First-principles data

B_Se (site 3 of 3) in zirconium triselenide in P2₁/m, no. 11 (substitution level 1/24) was studied in r²SCAN+D3(BJ), where its density of states within about 0.4 eV of the Fermi level equals 0.139 states/eV per atom.
Neutral Nᵢ in Hf₄TiCrC₄ in C2/m, no. 12 (30-atom supercell, referenced to the pure elements) was studied in HSE06 hybrid DFT (remark: doubtful: it includes the strain energy of another functional's geometry), where its formation energy equals -3.2 eV.
the NbNi₃ (0001) surface in R3̄m, no. 166 (film thickness 6.4 Å) was studied in HSE12 (remark: doubtful: it includes the strain energy of another functional's geometry), where its surface energy equals 2.4 J/m².
Within HSE06 hybrid DFT, the Rb₂LaOsO₆ (110) surface in Fm3̄m, no. 225 (film thickness 6.0 Å) is found to have a density of states within about 0.2 eV of the Fermi level of 0.403 states/eV per atom.
the SrCF (010) surface in C2/m, no. 12 (film thickness 4.1 Å) was studied in HSE06 hybrid DFT, where its electron affinity equals 1.1 eV.
Within vdW-DF-cx, the (100) surface of ZrNi2Si2 in I4/mmm (11.2 Å film) is found to have a work function of 4.4 eV.
the lead hafnate (010) surface in P2₁/m, no. 11 (film thickness 6.9 Å) was studied in HSEsol, where its theoretical smallest direct gap equals 4.189 eV. Measurements on bulk PbHfO3 (perovskite, Pbam) find a band gap of 3.4 eV (optical measurement).
Ru_Ir in NaBaIrH₆ in F4̄3m, no. 216 (substitution level 1/4) was studied in GGA-PBEsol, where its net spin moment of the cell equals 0.999 μB and its largest spin moment on one atom equals 0.884 μB.
The (001) surface of Ru5Ir6Co in Immm (5.7 Å film) was studied in r2SCAN meta-GGA (remark: doubtful), where its work function equals 5.1 eV.
the RhNi₂Te₆ (112̄0) surface in P3̄1m, no. 162 (film thickness 6.7 Å) was studied in r2SCAN meta-GGA, where its density of states within about 0.2 eV of the Fermi level equals 0.678 states/eV per atom.
Within HSE06 hybrid DFT, neutral v_Ca in ordered KCaP₀.₅As₀.₅ in P4mm, no. 99 (24-site supercell) is found to have a theoretical widest gap near the Fermi level of 1.119 eV, a theoretical gap between filled and empty levels of 0.000 eV, a net spin moment of the cell of 2 μB and a largest spin moment on one atom of 0.218 μB.
rock-salt indium(III) phosphide was studied in optB88-vdW, where its density of states within about 0.4 eV of the Fermi level equals 0.522 states/eV per atom.
A neutral Ir vacancy (site 2 of 3) in Ca2Ir4ZnGa3 in P-4m2 (40-atom cell, from the pure elements) was studied in r²SCAN+D3(BJ), where its formation energy equals 1.4 eV.
the Li₂CaGe (110) surface in Fm3̄m, no. 225 (film thickness 11.6 Å) was studied in MACE-MPA-0 (machine-learned potential), where its surface energy equals 0.7 J/m².
Within r²SCAN+D3(BJ), an ultrathin sheet of As₂OS₂ in P1, no. 1 (layer count 2) is found to have an electron affinity of 3.9 eV.
Within r²SCAN+D3(BJ)-ATM, neutral Ta_Al (site 2 of 4) in TiTaPt₂Al₄ in Pmm2, no. 25 (32-site supercell) is found to have a density of states within about 0.4 eV of the Fermi level of 0.580 states/eV per atom.